We ran r2SCAN meta-GGA on aluminium tantalate [C2/m] and found that its density ρ is 6.41 g/cm^3, its signed distance to the hull of all other phases (positive above) is 10 meV/atom and its cohesive energy is 7.00 eV/atom. In the lab, AlTaO4 (alumotantite, Pbcn) shows a density of 7.47 g/cm³.
We ran r2SCAN meta-GGA on Si: the Si(001) surface with 1 Al and 2 O added, structure 64e0a4 and found that its energy difference ΔE with respect to the starting configuration is -2.55 eV.
We ran DFT (PBEsol) on Sc2O2Se [P-3m1] and found that its cell volume per atom is 14.0 Å³/atom.
When Ac4Rh3P [Pm-3m] is calculated with r2SCAN+rVV10, the B0 is 68 GPa, the rigidity modulus is 32 GPa and the elastic modulus is 82 GPa.
We ran RPBE adsorption energies and vibrations in a desorption rate by detailed balance on Rh3Cu on Rh(111) at 170 °C and found that its desorption T is 499 K.
We ran r2SCAN meta-GGA on CaGeSi3O9 [P-6c2] and found that its cell volume per atom is 12.1 Å³/atom.
When H–Si4–CH3 (ns = 1.2×10¹³ cm⁻²) is calculated with VASP (PBE, rigid bands), the Stark shift of the band gap is -46 meV, the gate electrode voltage is 1.79 V and the capacitance equivalent thickness is 1.78 nm.
When NiLaSi [P4/nmm] is calculated with r2SCAN+rVV10, the density ρ is 6.30 g/cm^3, the signed distance to the hull of all other phases (positive above) is -8 meV/atom, the cohesive energy is 5.38 eV/atom and the electronic DOS g(EF) is 0.68 per eV per atom.
When MoBe2MgO6 [R-3] is calculated with r2SCAN+rVV10, the density ρ is 4.16 g/cm^3 and the cohesive energy is 5.81 eV/atom.
When Ir/BaZrO3 (BO2 termination, ε = −2%, Ti-modified oxide surface) is calculated with our DFT code (LDA), the dead-layer EOT is 0.435 Å of SiO₂ and the ideal work of adhesion is 3.86 J m-2.
We ran DD-r2SCANH with spin-orbit coupling on Ruddlesden–Popper SnCs2I2Cl2 and found that its theoretical E_gap is 2.62 eV. In experiments on it, the optical gap is 2.62 eV.
We ran r2SCAN meta-GGA on GaPbF7 [Imma] and found that its magnetization M is 0.00 Bohr magnetons per atom.
We ran r2SCAN+rVV10 on the (0001) face of Be2MgN2 [P-3m1] and found that its surface energy σ is 1.67 J m-2.
We ran VASP (LAK) on Ga3InPAs3 on Ga2AsSb at −1% strain, anion first (remark: positive if it keeps its carrier in the second material) and found that its VBO is 0.484 eV and its conduction-band discontinuity ΔEC is 0.0222 eV.
We ran r2SCAN+rVV10 on CaTlI3 [Pnma] and found that its density ρ is 5.36 g/cm^3, its signed distance to the hull of all other phases (positive above) is 6 meV/atom and its cohesive energy is 3.19 eV/atom.
We ran a learned potential, which relaxed it where DFT didn't on Au2Zr6O [I4/mmm] and found that its MLFF-relaxed volume is 18.83 Å³/atom, its MLFF formation energy at the MLFF-optimized geometry is -0.946 eV/atom and its energy relative to competing phases after MLIP-only relaxation is 24 meV/atom.
We ran our DFT code (r2SCAN) on SnS doped to 10^20 cm⁻³ with sodium and grown at 700 °C with the anion chemical potential a fraction 1 of the way from the anion-poor to the anion-rich limit (remark: in holes, at the solubility limit) and found that its log10 of the maximum achievable doping in cm⁻³ is 20.74.
When ZrTe2Se [P21/m] is calculated with rev-vdW-DF2, the formation energy is -0.83 eV/atom.
We ran r2SCAN+rVV10 on the (01-12) face of SnNi2Ti2Sb [R3m] (spin-unpolarized) and found that its surface energy σ is 1.80 J m-2.
When MoS2: monolayer MoS2 with 3 O and 1 Si added, structure 0bc6d3 is calculated with our DFT code (PBEsol), the energy difference ΔE with respect to the starting configuration is 0.13 eV.
When ScTlF6 [R-3] is calculated with r2SCAN+rVV10, the formation energy is -3.13 eV/atom.
When AlAg2Sc [Fm-3m] is calculated with r2SCAN+rVV10, the magnetization M is 0.00 Bohr magnetons per atom.
We ran r2SCAN meta-GGA on MoK4O5 [P-1] and found that its EST (hole) is 1.02 eV and its position of the hole polaron level relative to the valence band edge is 2.51 eV.
We ran our DFT code (PBEsol) on ZrO2: monoclinic ZrO2 with 2 Al and 1 Cl added, and 2 Zr removed, in charge state −1, structure 89063f and found that its energy difference ΔE with respect to the starting configuration is -0.42 eV.
We ran G0W0 from r2SCAN on cesium hexafluoronickelate(IV) [Fm-3m] and found that its theoretical difference between the direct and fundamental G0W0 band gaps without excitonic effects is 0.11 eV.
We ran learned potential, on a structure that it relaxed and DFT didn't on the (111) surface of Mo2C [Pbcn] and found that its adsorption energy of atomic nitrogen with the structure optimized and evaluated by a machine-learning potential is -1.80 eV.
We ran HSE06 with charged-cell correction on the 4H polytype of SiC containing 10^20.2 Al dopant atoms/cm³ after growth at 2200 °C with anion share 1 and found that its acceptor energy level is 0.213 eV.
We ran r2SCAN+U with independent particles and HSE06's gap, at long wavelengths on MoTeO6 [R-3] (gap: HSE06, wavelength: 589, thickness: 500) and found that its n(0) (IPA) is 2.43 and its zero-frequency birefringence at the independent-particle level is 0.039.
When wurtzite zinc(II) sulfide [P6_3mc] is calculated with r2SCAN meta-GGA, the density ρ is 4.13 g/cm^3, the signed distance to the hull of all other phases (positive above) is -244 meV/atom and the cohesive energy is 3.19 eV/atom. In experiments on it, the density is 4.09 g/cm³ (wurtzite 2H, X-ray density). In experiments on ZnS (zincblende, F-43m), the cohesive energy is 3.11 eV per atom.
When Sb impurity in Cu at 360 °C and −0.5 GPa is calculated with DFT (PBEsol) (remark: positive pressure is hydrostatic tension), the energy barrier for exchange is 0.456 eV, the relaxation volume per solute atom is 10.9 Å3 and the attempt frequency ν0 is 3.22 THz.
We ran VASP (PBEsol with hybrid band edges) on GaAs, doped with 10^19.22 cm⁻³ Zn, grown at 650 °C with anion share 0.57 and 10^−1 bar of hydrogen, annealed at 550 °C and found that its decimal logarithm of the hole number density per cubic centimetre is 19.22, its acceptor energy level is 0.0223 eV, its log₁₀ of the solubility C_sol in cm⁻³ is 19.69 and its chemical potential excess over saturation is -0.178 eV.
We ran r2SCAN meta-GGA on the (100) surface of AcPtP [P213] and found that its surface energy σ is 0.98 J m-2.